First-principles data

rhombohedral I1 N1 Sr2(11-20) surface in R-3m, 7.9 Å film / HSE06 / VBM depth below vacuum 3.3 eV
monoclinic Mg4 O7 Zn3(100) surface in C2/m, 9.5 Å film / revPBE / VBM depth below vacuum 4.1 eV
MgCdS2 in P3m1, (11-20) surface, 4.1 Å film / PBE+D3(BJ) / VBM depth below vacuum 6.4 eV
tetradymite-type Sb2SeTe2, ultrathin sheet, 1 layer / HSE03 / VBM depth below vacuum 5.1 eV
CsCl-type CsI in Pm-3m, (110) surface, 16.5 Å film / PBE / VBM depth below vacuum 4.9 eV; vs experiment: CsI (Pm-3m): ionisation energy = 6.45 eV (photoelectric threshold)
rhombohedral Bi2Se3 in R-3m, ultrathin sheet, 2 layers / r2SCAN+D3(BJ) / VBM depth below vacuum 5.9 eV
trigonal Al1 As3 Ga2(11-20) surface in P3m1, 8.0 Å film / HSE06@PBE / VBM depth below vacuum 5.5 eV
monoclinic ordered Ga0.8Al0.2As(010) surface in Cm, 4.1 Å film / vdW-DF / VBM depth below vacuum 5.3 eV
wurtzite InP in P63mc, (10-10) surface, 10.8 Å film / vdW-DF-cx / VBM depth below vacuum 5.2 eV; vs experiment: InP (phase not stated): ionisation energy = 5.69 eV (photothreshold)
beta-Ga2O3 in C2/m, (100) surface, 11.9 Å film / PBE+D3 / VBM depth below vacuum 7.0 eV
tetragonal As3 Ga1 In2(100) surface in I-4m2, 8.3 Å film / PBEsol+D3 / VBM depth below vacuum 4.8 eV
Ga4AlP5 in I-4m2, (100) surface, 5.8 Å film / RPBE / VBM depth below vacuum 5.3 eV
strontianite (SrCO3) in Pnma, (001) surface, 4.2 Å film / PBEsol / VBM depth below vacuum 5.0 eV
GeSi3 in Pmma, (110) surface, 6.9 Å film, hydrogen-capped / LDA / VBM depth below vacuum 5.6 eV
Ge3C in P3m1, (11-20) surface, 7.2 Å film / PBEsol / VBM depth below vacuum 4.5 eV
orthorhombic tridymite (SiO2) in C2221, (110) face, 4.4 Å film / PBEsol / VBM depth below vacuum 8.4 eV; vs experiment: SiO2 (amorphous): ionisation energy = 9.4 eV
Br1 Ge1 P1 Sn1, ultrathin sheet / PBEsol / VBM depth below vacuum 5.2 eV
chalcopyrite CuAlS2 in I-42d, (110) surface, 5.6 Å film / PBEsol / VBM depth below vacuum 5.7 eV
monoclinic Hf1 S3 in P21/m, ultrathin sheet, 1 layer / optB88-vdW / VBM depth below vacuum 6.0 eV
Ag2ClBr in R-3m, (11-20) surface, 8.1 Å film / PBE / VBM depth below vacuum 5.8 eV
orthorhombic ordered Sn0.5Si0.5O2(010) surface in Cmmm, 6.5 Å film / LDA / VBM depth below vacuum 8.0 eV
orthorhombic C1 Li2 Sr2 Te1(100) surface in Pmn21, 6.2 Å film / PBEsol / VBM depth below vacuum 3.0 eV
tetragonal Al2 Ga1 P3(100) surface in I-4m2, 5.8 Å film / PBEsol / VBM depth below vacuum 5.6 eV
KAg2AsO4 in I-42m, (100) surface, 11.8 Å film / r²SCAN / VBM depth below vacuum 5.5 eV
rhombohedral ordered In0.5Ga0.5N(11-20) surface in R3m, 6.7 Å film / PBEsol / VBM depth below vacuum 5.4 eV
ZB GaAs(110) surface, 14.2 Å film / PBE / VBM depth below vacuum 4.9 eV; vs experiment: ionisation energy = 5.47 eV ((110) face)
monoclinic Hf1 N2 O2 W1(010) surface in Pc, 15.1 Å film / HSE06@PBE / VBM depth below vacuum 7.2 eV
rhombohedral F4 Pb1 Sr1(11-20) surface in R-3m, 8.3 Å film / RPBE+D3 / VBM depth below vacuum 6.0 eV
CuYOS in R3m, (11-20) surface, 9.5 Å film / WC / VBM depth below vacuum 4.1 eV
B1 BaTe(110) surface, 7.5 Å film / HSE06@PBE / VBM depth below vacuum 4.1 eV; vs experiment: BaTe (cubic, Fm-3m): ionisation energy = 4.8 eV (298 K, photoelectric threshold)
trigonal Ge2 Si3 Sn1(11-20) surface in P3m1, 4.0 Å film, hydrogen-capped / PBE / VBM depth below vacuum 5.0 eV
rhombohedral Al1 La2 O6 Sc1(11-20) surface in R-3, 8.3 Å film / r²SCAN / VBM depth below vacuum 6.1 eV